Calculations on the (1 0 0) surface of TaAlB (No. 63) (6.6 Å thick) with HISS yield a density of states within about 0.2 eV of the Fermi level of 0.424 states/eV per atom.

With r2SCAN meta-GGA, we obtain for a neutral Se antisite on the S site (Se_S) (site 2 of 3) in Pb7S3Se4 (No. 8) (42 atoms per supercell, pure elements as reference) a defect formation energy of 0.03 eV.

With HSE06 hybrid DFT, we obtain for the (1 0 0) surface of CaSbO4 (No. 2) (15.4 Å thick) an ionization potential of 7.74 eV.

Calculations on a (11-20)-oriented slab of SrAl (≈9-Å-thick layer) with N12 yield a density of states within about 0.2 eV of the Fermi level of 1.064 states/eV per atom.

With r2SCAN+rVV10, we obtain for Zr5C2N3 (No. 139) a volume of 12.4 Å³ per atom.

Calculations on a neutral Cr vacancy in Cr2GaC (R-3m) (28-atom cell, from the pure elements) with r2SCAN meta-GGA (remark: doubtful: it includes the strain energy of another functional's geometry) yield a defect formation energy of 0.64 eV.

With HSE06 hybrid DFT, we obtain for a neutral Y interstitial (Y_i) in Y2TiPd9 (No. 123) (supercell size: 24 atoms) (remark: doubtful: the cell's symmetry or starting geometry may have kept it from a lower structure) a density of states within about 0.4 eV of the Fermi level of 0.248 states/eV per atom.

With HSE06 hybrid DFT, we obtain for the (0 0 1) surface of CoNi2Se4 (No. 12) (10.6 Å thick) (remark: doubtful: it includes the strain energy of another functional's geometry) a surface energy of 0.85 J/m².

Calculations on ZnIn5Te8 (No. 5) with r2SCAN meta-GGA yield a density of states within about 0.4 eV of the Fermi level of 0.410 states/eV per atom.

With OFR2, we obtain for the (1 0 0) surface of Sr2CdO3 (No. 71) (10.6 Å thick) an ionization potential of 3.53 eV.

With r2SCAN meta-GGA, we obtain for a neutral interstitial Li atom (Li_i) in Si7C4Ge3 (No. 1) (supercell size: 28 atoms) a density of states within about 0.4 eV of the Fermi level of 0.117 states/eV per atom.

With vdW-DF3-opt1, we obtain for the (110) surface of BaZn (Pm-3m) (16.9 Å film) a work function of 2.73 eV.

Calculations on the (1 0 0) surface of Zn5SSe2Te2 (No. 119) (6.1 Å thick) with DFT-LDA yield an electron affinity of 3.83 eV.

With MACE-MPA-0+D3(BJ) (machine-learned potential), we obtain for cadmium iodide (No. 164) a volume of 35.2 Å³ per atom. Experiment gives it a volume of 35.47 Å³/atom (diffraction).

Calculations on Hf substituting for Ti in TiRhCu4 (F-43m) (1 in 4) with HSE06 hybrid DFT yield a substitution energy of -0.78 eV.

Calculations on the (1 0 0) surface of Ca2CdAsBi (No. 36) (8.9 Å thick) with DFT (PBEsol) yield a surface energy of 0.74 J/m².

With B1WC, we obtain for a Ga dopant on a Ti site (Ga_Ti) in ilmenite magnesium titanate (1-in-8 replacement) a calculated widest gap near the Fermi level of 4.331 eV, a calculated gap between filled and empty levels of 0.000 eV, a net spin moment of the cell of 1 μB and a largest spin moment on one atom of 0.188 μB. When undoped MgTiO3 (R-3) is measured, the band gap is 3.7 eV (298 K).

Calculations on CsKTaBr4I2 (No. 119) with DFT (PBEsol) (remark: doubtful: the cell and its end members may not have kept one structure) yield an energy of mixing from Cs2TaBr4I2 and K2TaBr4I2 in the I4/mmm structure of 3.030 meV/atom.

With MACE-MPA-0 (machine-learned potential), we obtain for a Te dopant on a Cl site (Te_Cl) in Rb2KRhCl6 (No. 164) (1-in-18 replacement) a substitution energy of 2.34 eV.

Calculations on the (1 0 0) surface of AgAl3 (No. 59) (8.7 Å thick) with EAM (force field) yield a surface energy of 1.07 J/m².

Calculations on Cu substituting for Mg (site 2 of 2) in MgHgS2 (Cm) (1 in 8) with PET-OMat-S (machine-learned potential) yield a substitution energy of 2.86 eV.

With DFT-LDA, we obtain for CaGaBSnO6 (R3) (remark: doubtful) a hole mass (harmonic mean over directions) of 1.234 m_e.

Calculations on Y2AlGaO6 (No. 14) with MACE-MPA-0+D3(BJ) (machine-learned potential) yield a volume of 10.7 Å³ per atom.

With DFT (PBEsol), we obtain for the (10-10) surface of ZrTaAlC (No. 186) (13.7 Å thick) a density of states within about 0.2 eV of the Fermi level of 0.556 states/eV per atom.